DFT results

| formula | symmetry | system | experiment | theory | theoretical bandgap energy [eV] |
|---|---|---|---|---|---|
| ZrAlSe | P4/nmm, #129 | - | - | DFT-PBEsol | 0.00 |
| NiWF$_6$ | R-3, #148 | - | - | HSEsol | 1.94 |
| TiRh$_4$ | I4/m, #87 | - | - | HSEsol | 0.00 |
| zinc telluride (ZnTe) | F-43m, #216 | - | band gap = 2.39 eV (2 K) | DFT-HSE06 | 2.25 |
| Hf$_3$W$_3$Ge$_2$Si | P-62m, #189 | - | - | DFT-HSE06 | 0.00 |
| Na$_2$SnGeCl$_6$ | R3, #146 | - | - | DFT-r2SCAN | 4.09 |
| HfVSe2Te2 | P2/m | on the lattice of HfZrSe2Te2 | - | DFT (LDA) | 0.00 |
| KAu$_3$S$_2$ | P-3m1, #164 | - | - | B1WC | 2.67 |
| RbNaPtF$_6$ | P312, #149 | - | - | rev-vdW-DF2 | 2.90 |
| Sn$_2$TaNbO$_7$ | Cm, #8 | uniaxial [001] strain of +1% | - | DFT-HSE06 | 2.61 |
| MgTa2O6 | P42/mnm | +1.6% uniaxial strain along [110], other dimensions held | MgTa2O6 (P42/mnm): optical gap = 4.28 eV (at an unstated temperature, from the absorption edge in transmission, on a single crystal) | rMS-RPBEl | 2.97 |
| Li$_2$In$_2$SeS$_3$ | C2, #5 | - | - | DFT-HSE06 | 3.06 |
| BaPtO3 | Cmcm | - | - | B3LYP | 2.68 |
| SrCd2O3 | Cmmm | - | - | DFT-HSE06 | 0.90 |
| Cd$_2$HgSTe$_2$ | I-4m2, #119 | - | - | PBEsol0 | 1.28 |
| MgZnSe$_2$ | R-3m, #166 | biaxial ε$_∥$ = +1%, (0001) plane | - | DFT-HSE06 | 1.21 |
| Hf$_4$N | Cmmm, #65 | - | - | DFT-HSE06 | 0.00 |
| InAlSb2 | P3m1 | +3% biaxial strain in the (11-20) plane | - | DFT-r2SCAN | 0.28 |
| InGaAl₂P₂Sb₂ | P2 | - | - | M06 | 1.40 |
| SnGe$_3$C$_2$ | P3m1, #156 | under 5 GPa pressure | - | r²SCAN-L | 0.00 |
| WMo$_2$Ni | I4/mmm, #139 | - | - | DFT-HSE06 | 0.00 |
| Ba2YTaO6 | C2/m | - | Ba2YTaO6 (Fm-3m): band gap = 4.6 eV (powder, diffuse reflectance) | DFT-HSE06 | 5.08 |
| phosphonium bromide (PH$_4$Br) | P4/nmm, #129 | shear strain of +4.5% between the [100] and [001] directions | - | DD-r²SCANH | 6.53 |
| SrCaZnN$_2$ | I4mm, #107 | - | - | DFT-PBEsol | 0.84 |